First-principles data

## intermetallic Li2PdGa in F-43m
WC results
density of states within about 0.2 eV of the Fermi level: 0.356 states/eV per atom
mean Fermi velocity: 8.654 10⁵ m/s

## AsAlNP in Pmm2, at the lattice parameters of GaAlNP
rSCAN results
density of states within about 0.2 eV of the Fermi level: 0.249 states/eV per atom
mean Fermi velocity: 6.416 10⁵ m/s

## WRuSi in F-43m
DFT-PBEsol results
remark: doubtful
density of states within about 0.2 eV of the Fermi level: 0.085 states/eV per atom

## fcc La in Fm-3m, (001) biaxial strain, ε = -1%
WC results
density of states within about 0.2 eV of the Fermi level: 1.749 states/eV per atom
mean Fermi velocity: 4.777 10⁵ m/s

## hcp Mg
PW91 results
density of states within about 0.2 eV of the Fermi level: 0.423 states/eV per atom

## Cu, P = 1.5 GPa
PW91 results
density of states within about 0.2 eV of the Fermi level: 0.301 states/eV per atom
mean Fermi velocity: 11.00 10⁵ m/s
Drude plasma energy (mean over directions): 8.990 eV
resistivity times mean free path, ρλ (mean over directions): 6.735 10⁻¹⁶ Ω m²
experiment: Cu (Fm-3m) at ambient pressure: plasma energy = 8.8 eV (Drude fit to optical data)

## intermetallic TaW3 in Pm-3m
AM05 results
density of states within about 0.2 eV of the Fermi level: 1.355 states/eV per atom
mean Fermi velocity: 3.683 10⁵ m/s

## Fe2ZrSi2 (iron zirconium silicide) in I4/mmm
DFT (LDA) results
density of states within about 0.2 eV of the Fermi level: 0.761 states/eV per atom